DFT results

| compound | symmetry | system | lab value | method | remark | result |
|---|---|---|---|---|---|---|
| LuOBr | - | sheet, two layers, turned 180°, Br over O | - | mBEEF | - | ionization potential 7.78 eV |
| ordered Rb0.5K0.5NbO3 | Amm2 | 1/1 superlattice | - | SevenNet-l3i5 (machine-learned potential) | - | volume 14.1 Å³ per atom |
| ordered Sc0.5Al0.5N | Pmc21 | - | - | DFT-LDA | - | hole mass (harmonic mean over directions) 0.467 m_e |
| cubic BaZrO3 | Pm-3m | - | volume = 14.73 Å³/atom (diffraction) | PET-OMat-S (machine-learned potential) | - | volume 15.2 Å³ per atom |
| AgInTe2 (silver indium telluride) | Pmn21 | - | - | DFT (PBEsol) | - | density of states within about 0.4 eV of the Fermi level 0.121 states/eV per atom |
| ordered Hf0.5Ti0.5Cl3 | P-31m | - | - | DFT-LDA | doubtful: it includes the strain energy of another functional's geometry | energy of formation -2.15 eV per atom |
| Ir3SiGe | P2/c | 2/2 superlattice | - | r2SCAN meta-GGA | - | volume 14.8 Å³ per atom |
| GdScCu4 | Pmma | 1 + 1 superlattice | - | HSE06 hybrid DFT | - | net moment 1.24 μB per atom |
| TiNi2Pt2 | P2/c | 2/2 superlattice | - | r2SCAN meta-GGA | - | calculated band gap 0.00 eV |
| BaIrS2 | Cmcm | - | - | DFT (PBEsol) | - | energy of formation -1.14 eV per atom |
| Ag4InBi | F-43m | - | - | PET-OMAD-S (machine-learned potential) | - | energy of formation 0.02 eV per atom |
| Ta2RhAuCo2Cd2 | P-4m2 | 1/1 superlattice | - | PBEsol+DMFT | - | calculated band gap 0.00 eV |
| ordered BiSeI0.5Cl0.5 | P3m1 | 1/1 superlattice | - | PET-OMat-S+D3(BJ) (machine-learned potential) | - | bulk modulus 23 GPa |
| TaVPd | P4mm | 1/1 superlattice | - | PET-OMat-S (machine-learned potential) | - | elastic Debye temperature 283.9 K |
| NbVC2 | P4/mmm | 1 + 1 superlattice | - | rMS-RPBEl | - | density of states within about 0.4 eV of the Fermi level 0.504 states/eV per atom |
| BaLa2Co | R3m | - | - | HSE06 hybrid DFT | - | volume 37.8 Å³ per atom |
| TiTaCN | C2/m | - | - | HSE06 hybrid DFT | doubtful: it includes the strain energy of another functional's geometry | energy of formation -1.20 eV per atom |
| CsAlBiH | P3m1 | - | - | TPSS | - | volume 30.9 Å³ per atom |
| Li2GeTe3 | Imm2 | - | - | DFT (PBEsol) | - | volume 29.6 Å³ per atom |
| Ti2Ru3BiSb | R3m | 2/2 superlattice | - | r2SCAN meta-GGA | - | volume 17.3 Å³ per atom |
| Y5C | R-3m | - | - | BLYP | - | calculated band gap 0.00 eV |
| ordered HfTaIn0.5Ga0.5 | P2/m | 1/1 superlattice | - | PET-OMat-S (machine-learned potential) | - | shear modulus (Hill average) 61.55 GPa; Young's modulus (Hill average) 159.7 GPa; Poisson's ratio (Hill average) 0.297; longitudinal speed of sound in a polycrystal 4.086 km/s; transverse speed of sound in a polycrystal 2.196 km/s; elastic Debye temperature 270.8 K |
| Ba2Co3Rh3Pb4 | P6/mmm | 1/1 superlattice | - | r2SCAN meta-GGA | - | calculated band gap 0.00 eV |
| YScTi4Co2 | P-1 | 2/2 superlattice | - | r2SCAN meta-GGA | - | density 5.161 g/cm³; mean distance to the nearest neighbour 2.464 Å; lattice constant a 5.963 Å; lattice constant b 6.275 Å; lattice constant c 7.751 Å; mean distance from Sc to its 2 nearest neighbours 2.670 Å |